[GGA-PBEsol] bunsenite (NiO): c33 = 393 GPa, c44 = 53.3 GPa, c66 = 53.3 GPa [observed: C44 110 GPa]
[vdW-DF-cx] mullite-type Bi₂Ga₄O₉: c33 = 203 GPa, c44 = 61.9 GPa, c66 = 70.6 GPa
[PBE+D3] wolframite InTaO₄: c33 = 286 GPa, c44 = 73.6 GPa, c66 = 67.7 GPa
[revTPSS] Nb [Im-3m]: c33 = 258 GPa, c44 = 23.2 GPa, c66 = 23.2 GPa [observed: C44 28.73 GPa (bcc, single crystal, 300 K, adiabatic)]
[optB86b-vdW] cubic Y₂O₃: c33 = 215 GPa, c44 = 75.4 GPa, c66 = 75.4 GPa [observed: C44 67 GPa (cubic, single crystal, 298 K)]
[optB88-vdW] rock-salt AgBr [Fm-3m]: c33 = 67.6 GPa, c44 = 6.8 GPa, c66 = 6.8 GPa [observed: C44 7.25 GPa (cubic, single crystal, 298 K)]
[r2SCAN0] orthorhombic CuFe₂S₃: c33 = 107 GPa, c44 = 24.2 GPa, c66 = 19.0 GPa
[rev-vdW-DF2] Ba₂YCu₃O₇ [Pmmm]: c33 = 163 GPa, c44 = 53.2 GPa, c66 = 86.9 GPa
[revPBE+D3] zincblende ZnSe: c33 = 86.1 GPa, c44 = 38.0 GPa, c66 = 38.0 GPa [observed: C44 44.1 GPa (298 K)]
[BLYP] β-K₂SO₄: c33 = 37.2 GPa, c44 = 5.6 GPa, c66 = 15.8 GPa
[LDA] parascandolaite (KMgF₃): c33 = 167 GPa, c44 = 49.4 GPa, c66 = 49.4 GPa [observed: C44 49.83 GPa]
[HSE] LuNi₂B₂C [I4/mmm]: c33 = 283 GPa, c44 = 65.1 GPa, c66 = 135 GPa [observed: C33 306.8 GPa (77 K, ultrasonic phase method), C44 59.7 GPa (77 K, ultrasonic phase method), C66 157.1 GPa (77 K, ultrasonic phase method)]
[B3LYP] Ti₂SnC MAX phase: c33 = 258 GPa, c44 = 82.7 GPa, c66 = 89.0 GPa
[optB88-vdW] hexagonal ReB₂ [P6₃/mmc]: c33 = 990 GPa, c44 = 247 GPa, c66 = 238 GPa [observed: C33 1023 GPa (hexagonal ReB2 type, 295 K, resonant ultrasound spectroscopy), C44 269 GPa (hexagonal ReB2 type, 295 K, resonant ultrasound spectroscopy), C66 241 GPa (hexagonal ReB2 type, 295 K, resonant ultrasound spectroscopy)]
[rVV10] 2H-SnS2 [P-3m1]: c33 = 33.3 GPa, c44 = 10.2 GPa, c66 = 41.2 GPa [observed: C33 39 GPa (2H (also labelled 1T), trigonal berndtite, single crystal, 295 K, rho*v_L^2 from time-domain Brillouin scattering velocity)]
[revPBE+D3] zircon-type TbPO₄: c33 = 348 GPa, c44 = 70.9 GPa, c66 = 14.3 GPa
[r2SCAN+rVV10] HoPO₄ [I4₁/amd]: c33 = 398 GPa, c44 = 83.1 GPa, c66 = 18.8 GPa
[B3LYP] spinel-type K₂Zn(CN)₄: c33 = 25.1 GPa, c44 = 4.4 GPa, c66 = 4.4 GPa
[PBE+D3] euclase (BeAlSiO₄(OH)): c33 = 304 GPa, c44 = 102 GPa, c66 = 76.7 GPa
[revPBE+D3] FeAl₂O₄ [Fd3̄m] (remark: D3 may have made this false): c33 = 253 GPa, c44 = 102 GPa, c66 = 102 GPa [observed: C44 133.5 GPa (single crystal, MHz ultrasonics)]
[GGA-PBEsol] CsH2PO4 [P21/m]: c33 = 32.5 GPa, c44 = 9.1 GPa, c66 = 6.1 GPa
[revPBE+D3] L12 ScAl₃: c33 = 206 GPa, c44 = 89.5 GPa, c66 = 89.5 GPa
[revPBE] calcite-type MgCO₃: c33 = 131 GPa, c44 = 43.4 GPa, c66 = 76.1 GPa [observed: C33 156 GPa (ultrasonic), C44 59.7 GPa (Brillouin spectroscopy), C66 93 GPa (Brillouin scattering)]
[GGA-PBE] zircon ErVO₄: c33 = 302 GPa, c44 = 45.6 GPa, c66 = 20.7 GPa [observed: C33 313 GPa (Brillouin scattering), C44 50.1 GPa (Brillouin scattering), C66 17.7 GPa (Brillouin scattering)]